Computed values

Formula & Symmetry & System & experimental value & Method & Average volume per atom [Å³ per atom] \\
\hline
orthorhombic hafnium monosilicide (HfSi) & #65 & starting from the Amm2 structure & HfSi (Pnma): volume = 16.97 Å³/atom (diffraction) & PET-MAD-S 1.6 (machine-learned potential) & 17.5 \\